Ag2SbSeS2 (space group No. 36) / r2SCAN+rVV10 (remark: has imaginary modes; without LO-TO splitting) / highest Γ-point phonon frequency 317 cm⁻¹
GaAlTe3 (space group No. 9) / r2SCAN+rVV10 (remark: without LO-TO splitting) / highest Γ-point phonon frequency 350 cm⁻¹
Y2TeS2 (space group No. 71) / r2SCAN+rVV10 (remark: without LO-TO splitting) / highest Γ-point phonon frequency 314 cm⁻¹
SrAsO3 (space group P1) / r²SCAN (remark: without LO-TO splitting) / highest Γ-point phonon frequency 865 cm⁻¹
Ca3CuRhO6 (space group No. 15) / r²SCAN (remark: without LO-TO splitting) / highest Γ-point phonon frequency 642 cm⁻¹
Ba3Sr3NbO8 (space group No. 166) / r²SCAN (remark: without LO-TO splitting) / highest Γ-point phonon frequency 607 cm⁻¹
La2AgS4 (space group P21/c) / r²SCAN (remark: without LO-TO splitting) / highest Γ-point phonon frequency 485 cm⁻¹
AgZnVO4 (space group No. 82) / r²SCAN (remark: without LO-TO splitting) / highest Γ-point phonon frequency 851 cm⁻¹
CaIrSn2 (space group No. 63) / r²SCAN (remark: without LO-TO splitting) / highest Γ-point phonon frequency 205 cm⁻¹
NaLiNb2Se4 (space group P-3m1) / r²SCAN (remark: without LO-TO splitting) / highest Γ-point phonon frequency 360 cm⁻¹
BaAgF6 (space group No. 166) / r²SCAN (remark: has imaginary modes; without LO-TO splitting) / highest Γ-point phonon frequency 516 cm⁻¹
Ca3V2O8 (space group C2/m) / r²SCAN (remark: has imaginary modes; without LO-TO splitting) / highest Γ-point phonon frequency 932 cm⁻¹
Ca4MgAl2Si3O14 (space group No. 1) / r²SCAN (remark: without LO-TO splitting) / highest Γ-point phonon frequency 1026 cm⁻¹
InTeCl (indium telluride chloride) (space group No. 14) / r2SCAN+rVV10 (remark: without LO-TO splitting) / highest Γ-point phonon frequency 303 cm⁻¹
PbB5O7F3 (space group Cmc21) / r²SCAN (remark: without LO-TO splitting) / highest Γ-point phonon frequency 1456 cm⁻¹
RbSO4F (space group No. 2) / r²SCAN (remark: without LO-TO splitting) / highest Γ-point phonon frequency 1295 cm⁻¹
Na2CaP4O12 (space group No. 125) / r²SCAN (remark: without LO-TO splitting) / highest Γ-point phonon frequency 1277 cm⁻¹
CaFe4O6 (space group Cmcm) / r2SCAN+U (remark: without LO-TO splitting) / highest Γ-point phonon frequency 677 cm⁻¹
NaZn(SO4)F (space group No. 15) / r²SCAN (remark: without LO-TO splitting) / highest Γ-point phonon frequency 1144 cm⁻¹
SbO2 (diantimony tetroxide) (space group No. 33) / r²SCAN (remark: without LO-TO splitting) / highest Γ-point phonon frequency 809 cm⁻¹
Gd2Te4O11 (space group C2/c) / r²SCAN (remark: without LO-TO splitting) / highest Γ-point phonon frequency 787 cm⁻¹
Dy2Mo2O7 (space group I41/a) / r2SCAN+U (remark: without LO-TO splitting) / highest Γ-point phonon frequency 744 cm⁻¹
CaMgSi2P4 (space group I-4) / r²SCAN (remark: without LO-TO splitting) / highest Γ-point phonon frequency 509 cm⁻¹
ordered Mg0.5Hg0.5S (space group No. 115) / r²SCAN (remark: without LO-TO splitting) / highest Γ-point phonon frequency 347 cm⁻¹
SrCaGa4O8 (space group No. 44) / r²SCAN (remark: without LO-TO splitting) / highest Γ-point phonon frequency 794 cm⁻¹
Ba2MgAs2 (space group Cmc21) / r2SCAN+rVV10 (remark: without LO-TO splitting) / highest Γ-point phonon frequency 255 cm⁻¹
h-TiAl2 / r²SCAN (remark: without LO-TO splitting) / highest Γ-point phonon frequency 362 cm⁻¹
ScNiSn (space group No. 189) / r²SCAN (remark: has imaginary modes; without LO-TO splitting) / highest Γ-point phonon frequency 243 cm⁻¹
Ba5Sc6O14 (space group Cmc21) / r²SCAN (remark: without LO-TO splitting) / highest Γ-point phonon frequency 727 cm⁻¹
cubic Mg3B7O13Br boracite / r²SCAN (remark: without LO-TO splitting) / highest Γ-point phonon frequency 1267 cm⁻¹
GaSeF (space group No. 58) / r2SCAN+rVV10 (remark: without LO-TO splitting) / highest Γ-point phonon frequency 622 cm⁻¹
B2 nickel monosilicide / r²SCAN (remark: without LO-TO splitting) / highest Γ-point phonon frequency 241 cm⁻¹; vs observed: NiSi (Pnma): highest zone-centre phonon 398 cm⁻¹ (film, Raman scattering at room temperature)